DFT results

DFT-r2SCAN gives YNb₄N₆ (space group Cmcm) a volume of 11.3 Å^3/atom. r²SCAN+rVV10 gives Sr₂AlSbSe₅ (space group Cmc2₁) a volume of 26.8 Å^3/atom. DFT-r2SCAN gives RbTl(BH₄)₂ (space group R3̄m) a volume of 13.4 Å^3/atom. DFT-r2SCAN gives ordered Mg₀.₇₅Zn₀.₂₅Zr₃ (space group P4/mmm) a volume of 22.0 Å^3/atom. DFT-r2SCAN gives Zr₂Rh₅GaB₂ (space group P4/mbm) a volume of 13.4 Å^3/atom. DFT-r2SCAN predicts that CuMg2InS4 (space group I-42m) has a volume of 21.9 Å^3/atom. DFT-r2SCAN predicts that Hf3PdPt2In2Al (space group Amm2) has a volume of 18.6 Å^3/atom. DFT-r2SCAN gives ScCuSi (space group Pnma) a volume of 15.5 Å^3/atom. When TbMnSi (P4/nmm) is measured, the volume is 19.09 Å³/atom (diffraction). DFT-r2SCAN predicts that TbMnSi (space group P4/nmm) has a volume of 19.4 Å^3/atom. DFT-r2SCAN gives Cs₂TlIrF₆ (space group Fm3̄m) a volume of 20.0 Å^3/atom. Experiment gives CsAl3(Se2O5)3(SeO3)2 (P-62c) a volume of 14.72 Å³/atom (293 K, diffraction). DFT-r2SCAN predicts that CsAl₃(Se₂O₅)₃(SeO₃)₂ (space group P6̄2c) has a volume of 15.0 Å^3/atom. DFT-r2SCAN predicts that Hf3In5 (space group Cmmm) has a volume of 21.7 Å^3/atom. r²SCAN+rVV10 predicts that Ta2Se8I (space group I422) has a volume of 26.6 Å^3/atom. DFT-r2SCAN predicts that KLi₂AsO₄ (space group I4̄2m) has a volume of 12.4 Å^3/atom. r²SCAN+rVV10 gives Y2In2SeS3 (space group P3m1) a volume of 25.9 Å^3/atom. DFT-r2SCAN gives CaLaPd (space group P2₁/c) a volume of 31.2 Å^3/atom.